1. Pb2In2O5 [Ima2]: SevenNet-l3i5 (machine-learned potential) G_VRH 26.05 GPa, E_VRH 69.08 GPa, Poisson's ratio (Hill) 0.326, speed of sound (longitudinal, polycrystalline) 3.565 km s⁻¹, vt (polycrystal) 1.812 km s⁻¹, Debye temperature ΘD from the average sound velocity 235.9 K
2. CdI2-type HfSe2: optB88-vdW ΔHf -1.4 eV per atom
3. Li2PbSb2O7 [I4/mmm]: PBE ΔHf -1.5 eV per atom
4. rock-salt ZrC: optB86b-vdW (remark: without LO-TO splitting) highest phonon wavenumber at q = 0 (without LO–TO splitting) 429 1/cm; vs observed: zone-centre TO phonon = 13 THz (zone-centre optical mode, TO and LO not distinguished)
5. SrCaTi2O6 [P4mm], under biaxial strain of +3.6% in the (001) plane: LDA electron effective mass 0.57 m_0
6. DyFeB4 [Pbam]: PBE volume per atom 9 Å³/atom
7. YbHfWO6 [P4mm]: PBEsol a-axis lattice constant 3.865 angstrom, unit-cell edge length c 8.027 angstrom, density 8.742 g/cc
8. SnGeSiO6 [P2]: MACE-MPA-0 (machine-learned potential) volume per atom 18 Å³/atom
9. ordered Zr0.5Ti0.5O2 [Cmmm]: PBE (remark: without LO-TO splitting) highest phonon wavenumber at q = 0 (without LO–TO splitting) 761 1/cm; vs observed: Zr0.5Ti0.5O2 (zirconium titanate, Zr/Ti disordered, Pbcn): highest zone-centre phonon = 790 cm⁻¹ (powder, Raman spectroscopy)
10. ordered Hf0.25Zr0.75C [P4/mmm], under biaxial strain of -1% in the (001) plane: PBEsol electronic DOS in a window of about ±0.2 eV centered on the Fermi energy 0.142 states/eV per atom, E_strain 4.693 meV per atom, average in-plane stress (tensile positive) -6.049 GPa
11. ZrNbN2 [P4/mmm], uniaxial strain ∥ [001]: +1%: rev-vdW-DF2 calculated energy gap 0.0 eV
12. InN [F-43m], -3% biaxial strain in the (001) plane: HSEsol calculated minimum direct band gap 0.308 eV; vs observed: unstrained InN (zincblende, F-43m): band gap = 0.61 eV (direct)